Computed values

Co1 Rh2 Sc4 Zn1 (space group #166) by hybrid DFT (HSE06) -> density of states within about 0.4 eV of the Fermi level 0.404 states/eV per atom
MgSnN2 (space group I-42d), (110) surface, 3.4 Å film by DFT (r2SCAN) -> ionization potential 5.52 eV
Ca1 O2(010) surface (space group #15), film thickness 7.1 Å by TM -> ionization potential 4.16 eV
Al1 Cu1 Ti1(112̄0) surface (space group #187), film thickness 10.5 Å by vdW-DF-C09 -> density of states within about 0.2 eV of the Fermi level 0.990 states/eV per atom
theta-Al₂O₃, Re substitutional on Al (4-fold site), 4.17% Re substitution by r2SCAN+rVV10 -> net spin moment of the cell 2 μB, largest spin moment on one atom 1.071 μB
In2 N1 Ti6(111) surface (space group #225), film thickness 4.8 Å by DFT (r2SCAN) -> surface energy 1.83 J/m²
Gd1 Te3 (space group #63) by rVV10 -> lattice constant a 4.400 Å, lattice constant b 26.19 Å, lattice constant c 4.394 Å, density 7.084 g/cm³, mean distance to the nearest neighbour 3.175 Å, mean spacing of the layers 13.10 Å [experiment: a = 4.316, b = 25.6, c = 4.325 Å (295 K, X-ray diffraction, on the paper's own axes)]
BaSr5ZrO8 (space group Immm) by hybrid DFT (HSE06) -> formation energy -2.98 eV per atom
Al3 Ga3 N2 P4 (space group #6), Pb substitutional on Ga (next to 3 N), 1/6 substitution by DFT (PBEsol) -> substitution energy 1.91 eV
Pt5 Rh4 Zn1(110) surface (space group #123), film thickness 7.7 Å by r2SCAN+SOC (remark: doubtful: it includes the strain energy of another functional's geometry) -> surface energy 2.23 J/m²
C15 EuPt₂ by DFT (PBEsol) -> density of states within about 0.4 eV of the Fermi level 2.646 states/eV per atom, spin polarisation near the Fermi level 78.47 %, largest spin moment on one atom 6.497 μB [experiment: ordered moment 7 μB (single crystal, for Eu, magnetization)]
alpha-ZrI₂, 2D slab, 2-layer stack by r2SCAN+D3(BJ) -> electron affinity 3.78 eV
Mo2 Re1 Se8 Ta1 (space group #25) by DFT (r2SCAN) (remark: doubtful: it includes the strain energy of another functional's geometry) -> formation energy -0.65 eV per atom
CrGe (space group P6/mmm), (10-10) surface, 18.6 Å film by DFT (PBEsol) -> work function 4.50 eV
Ir12 Ti12 Y1 Zr11 (space group #8) by DFT (PBEsol) -> density of states within about 0.4 eV of the Fermi level 0.805 states/eV per atom
Ga1 Pd1 Ru1 Zr1 (space group #119) by PET-OMat-S (machine-learned potential) -> lowest optical phonon at the zone centre (negative if imaginary) 127.5 cm⁻¹
Sr2InSn (space group P21/m), (100) surface, 18.7 Å film by DFT (r2SCAN) -> mean distance to the nearest neighbour 3.189 Å, distance between the film's outermost nuclei 16.87 Å, shortest distance between two atoms 2.905 Å
Ga1 O4 Ta1 (space group #30) by DFT (r2SCAN) -> volume 10.6 Å³ per atom
Fe2 Ge2 Y1(100) surface (space group #139), film thickness 5.9 Å by DFT (PBEsol) -> surface energy 2.01 J/m²
Ru6CoCuAl8 (space group P4/mmm), neutral Co-on-Ru antisite (site 3 of 4), 32-atom cell by N12 -> density of states within about 0.4 eV of the Fermi level 0.575 states/eV per atom
Ge4 Si5 Sn3 (space group #1) by LAK -> density of states within about 0.4 eV of the Fermi level 0.044 states/eV per atom
Co1 Ru1 Sn3 Zr3 (space group #190) by TM (remark: doubtful: it includes the strain energy of another functional's geometry) -> energy of mixing from Zr3Co2Sn3 and Zr3Ru2Sn3 in the P-62m structure 7.926 meV/atom
B2 Ru1, slab model of the (110) surface, t ≈ 7 Å, outermost B atoms replaced with P by hybrid DFT (HSE06) -> work function 5.16 eV
Ru2Rh3CoAl6 (space group Fmmm) by DFT (r2SCAN) (remark: doubtful) -> density of states within about 0.4 eV of the Fermi level 0.259 states/eV per atom